Calculated properties

Q: What does CAM-B3LYP give for Pb2MnO4 in #114 (at the r2SCAN+U geometry)?
A: The calculated band-gap energy is 5.4 eV.

Experimentally, K3SmAs2S8 (C2/c) has a band gap of 2.2 eV (UV/vis/NIR spectroscopy).
Task: estimate the MS2 result for K3SmAs2S8 in #15 (remark: 4f levels left out).
Answer: calculated band-gap energy 2.4 eV

In experiments on CuN3 (I41/a), the band gap is 4.17 eV.
Task: estimate the revPBE result for CuN3 in I41/a.
Answer: calculated band-gap energy 2.6 eV

Experiment gives Li2In2SiSe6 (Cc) a band gap of 2.54 eV (powder).
Task: estimate the HSE06+D3 result for Li2In2SiSe6 in #9.
Answer: calculated band-gap energy 2.4 eV